First-principles data

AuSbTe [C2/m] by HSE => computed band gap 0.00 eV
BiBO [Pna2_1] by HSE => computed band gap 5.06 eV [experiment: BiB3O6 (C2): band gap 4.55 eV (single crystal)]
SnTe3O8 [Ia-3], start: r²SCAN by GW (G₀W₀@r2SCAN) => computed band gap 5.49 eV
rock-salt InN [Fm-3m] by HSE => computed band gap 1.06 eV [experiment: InN (wurtzite, P63mc): band gap 0.7 eV (298 K, approximate)]
rock-salt MgSe [Fm-3m] by DD-r2SCANH with spin-orbit coupling => computed band gap 3.25 eV [experiment: MgSe (zinc blende, F-43m): band gap 4.05 eV (300 K)]
CdGa4ON4 [Cmc2_1] by DD-r2SCANH with spin-orbit coupling => computed band gap 2.62 eV
molybdenum dioxydichloride [R32] by HSE => computed band gap 3.43 eV
MgBe5Pd2Te8 [P-4m2] by HSE => computed band gap 1.02 eV
KNaTa2O6 [Fm-3m] by DD-RSH-CAM with spin-orbit coupling => computed band gap 4.60 eV
Sr5P3H [P6_3/mcm] by DD-RSH-CAM with spin-orbit coupling => computed band gap 1.61 eV
CuGaCl4 [P-42c] by HSE => computed band gap 3.81 eV
ZrSnN2 [R3m] by r2SCANh => computed band gap 1.85 eV
ordered Sn0.5Ge0.5Te [P2/m] by HSE => computed band gap 0.34 eV
Ta(AsO3)(TeO3) [P2_1] by DD-RSH-CAM with spin-orbit coupling => computed band gap 5.40 eV
SrPbO2 [P2_1/m] by DD-r2SCANH with spin-orbit coupling => computed band gap 3.89 eV
SrCuTeF [P4/nmm] by HSE => computed band gap 2.52 eV
Cr9C7N2 [P-6m2] by r²SCAN => computed band gap 0.00 eV
ordered Ga0.75Al0.25N [Cm] by an optimally tuned hybrid with spin-orbit coupling => computed band gap 4.25 eV [experiment: Ga0.75Al0.25N (alloy, P63mc): band gap 3.95 eV (film, 106 nm, 300 K, spectroscopic ellipsometry)]
Pd2S3 [Pmmn] by HSE => computed band gap 0.82 eV
ZnBeTe2 [I-42d] by DD-r2SCANH with spin-orbit coupling => computed band gap 2.76 eV
HfSnO4 [P-42_1m] by HSE => computed band gap 4.42 eV
Be2SiS4 [I-4] by r²SCAN => computed band gap 2.97 eV
NaCu3HfSe4 [P-43m] by HSE => computed band gap 2.43 eV
Sr3CaB8O16 [P2] by G0W0 with spin-orbit coupling => computed band gap 8.23 eV